Calculated properties

rhombohedral Pb3HgMgTe5 (R3m, #160), +2.4% [0001] uniaxial strain; PET-OMat-S (machine-learned potential); energy relative to the unstrained cell 2.385 meV/atom; uniaxial stress, positive in tension 1.072 GPa
tungsten disulphide, sheet; PBE; ionization energy 5.69 eV
Ga4SeS3 (Pm); SevenNet-l3i5 (machine-learned potential) (remark: without LO-TO splitting); highest zone-center phonon frequency 303 cm-1
monoclinic MoReS2Se2 (Cm, #8), (100)-plane biaxial strain: -0.8%; PBE+D3(BJ); volume 18.0 Å³/atom
orthorhombic AuCuSn2 (Pmma, #51); LDA; formation energy -0.02 eV/atom
orthorhombic WMoN2 (Pmm2, #25); r2SCAN; density of states within about 0.2 eV of the Fermi level 0.510 states/eV per atom; mean Fermi velocity 5.451 10⁵ m/s
rhombohedral ScTiO3 (R-3c, #167); HSE06+D3(BJ); largest spin moment on one atom 0.642 μB
trigonal InAl2As3 (P3m1, #156), in the unit cell of InAl2Sb3; PET-MAD-S 1.6 (machine-learned potential); elastic constant C44 25.95 GPa; Poisson's ratio (Hill average) 0.053; longitudinal speed of sound in a polycrystal 4.087 km/s; transverse speed of sound in a polycrystal 2.807 km/s; elastic Debye temperature 288.9 K
rhombohedral Ga3Al2PAs4 (R3m, #160), +1% [0001] uniaxial strain; MACE-MPA-0+D3(BJ) (machine-learned potential); volume 22.4 Å³/atom
trigonal In3GaAl2P6 (P3m1, #156); SCAN (remark: doubtful: it includes the strain energy of another functional's geometry); formation energy -0.46 eV/atom
1:2 ordered perovskite barium nickel niobate; r2SCAN; net magnetic moment 0.13 μB/atom; vs experiment: saturation moment per atom 0.1467 μB (polycrystal, in a saturating field, 1.4 K, high-field DC magnetization)
rhombohedral rhodium sesquioxide (R-3c, #167), (0001)-plane biaxial strain: +3%; r2SCAN+D3(BJ); mean electron effective mass 2.02 m_e
Z phase (NbCrN); r2SCAN (remark: without LO-TO splitting); highest zone-center phonon frequency 569 cm-1
Bi4SeTe5 (Cm); rVV10; formation energy -0.17 eV/atom
Nb2ZrPdSi4 (Pm); PBEsol; density of states within about 0.2 eV of the Fermi level 0.560 states/eV per atom
GeSi3C4 (Cm), -2% biaxial strain in the (001) plane; PBEsol; density of states within about 0.2 eV of the Fermi level 0.172 states/eV per atom